Calculated properties

[DFT-r2SCAN] RhSn2 intermetallic (space group Fm-3m): volume = 21.3 Å³/atom; vs experiment: RhSn2 (I4/mcm): volume = 19.25 Å³/atom (diffraction)
[HISS] lutetium silicide (LuSi) (space group Cmcm): volume = 19.9 Å³/atom
[DFT-PBEsol] HgIn2SeTe3 (space group P1): volume = 32.9 Å³/atom
[AM05] manganese molybdenum nitride (MnMoN2) (space group P63/mmc) (remark: not the ground state): volume = 9.1 Å³/atom
[DFT-HSE06] Al4As4SeZn (space group R3m): volume = 23.0 Å³/atom
[DFT (LDA)] AgAs2Sc3Se2 (space group P-4m2): volume = 26.3 Å³/atom
[DFT-PBEsol] quaternary Heusler CoMnNiSn (space group F-43m): volume = 13.1 Å³/atom
[PET-OMAD-S (machine-learned potential)] barium palladium telluride (BaPdTe) (space group I41md): volume = 28.7 Å³/atom
[PET-OMAD-S (machine-learned potential)] NbVRuC (space group P-6m2): volume = 12.3 Å³/atom
[DFT-PBEsol] rubidium vanadium fluoride (RbVF3) (space group Pm-3m): volume = 14.2 Å³/atom; vs experiment: volume = 14.63 Å³/atom (diffraction)
[DFT-r2SCAN] Cd3Hg3S5Se (space group P3m1): volume = 26.3 Å³/atom
[DFT (LDA)] beryllium zinc sulfide (BeZn2S3) (space group Imm2), under 9 GPa pressure: volume = 15.5 Å³/atom
[DFT-HSE06] TaMo5 (space group P2/m), +1% uniaxial strain along [100]: volume = 15.8 Å³/atom
[DFT-r2SCAN] Ti3WAl4 intermetallic (space group C2): volume = 15.7 Å³/atom
[DFT-HSE06] sodium lithium mercury fluoride (NaLiHgF6) (space group P312): volume = 13.7 Å³/atom
[DFT-HSE06] Ba6PtAg intermetallic (space group Amm2): volume = 49.3 Å³/atom
[HSEsol] Hf2C (space group P-3m1): volume = 16.2 Å³/atom
[DFT-r2SCAN] sodium magnesium rhodium hydride (NaMgRhH6) (space group F-43m): volume = 8.7 Å³/atom
[PET-OMat-S (machine-learned potential)] manganese gallium germanide (MnGaGe) (space group P4/nmm), (100) plane strained biaxially by -1.2%: volume = 15.0 Å³/atom
[PET-OMat-S (machine-learned potential)] SrCa3Mg6Ga2 intermetallic (space group R3m): volume = 26.8 Å³/atom
[DFT-HSE06] fergusonite LuNbO4 (space group C2/c), (001) plane strained biaxially by -1%: volume = 11.8 Å³/atom
[r²SCAN+D4] magnesium cadmium zinc sulfide (MgCd2ZnS4) (space group Pm): volume = 22.9 Å³/atom
[DFT (LDA)] MgZrPdAg intermetallic (space group F-43m): volume = 17.2 Å³/atom
[EAM (force field)] ZrPdPt7 intermetallic (space group Fmm2): volume = 15.9 Å³/atom
[r²SCAN+D3(BJ)] tin sulfide (Sn4S5) (space group I4/m), (110) plane strained biaxially by -1.2%: volume = 23.7 Å³/atom
[BEEF-vdW] Ti3Ru intermetallic (space group Immm): volume = 15.8 Å³/atom
[PET-OMat-S (machine-learned potential)] MgAg2Al2 intermetallic (space group C2/m), under 1.5 GPa pressure: volume = 17.5 Å³/atom
[MACE-MPA-0 (machine-learned potential)] B2 MnPd, (001) plane strained biaxially by -2.4% (remark: not the ground state): volume = 15.2 Å³/atom; vs experiment: unstrained MnPd (Pm-3m): volume = 15.63 Å³/atom (diffraction)
[HSE06+D3(BJ)] Ge2SSe3 (space group Cm), (001) plane strained biaxially by -2.4%: volume = 25.7 Å³/atom
[DFT-PBEsol] AlMg2NO2 (space group Cmc21): volume = 11.5 Å³/atom
[optB88-vdW] Nb3VC2Si2 (space group Pm): volume = 13.7 Å³/atom
[DFT-r2SCAN] NaInS2 (space group R3m): volume = 21.3 Å³/atom; vs experiment: NaInS2 (R-3m): volume = 20.76 Å³/atom (diffraction)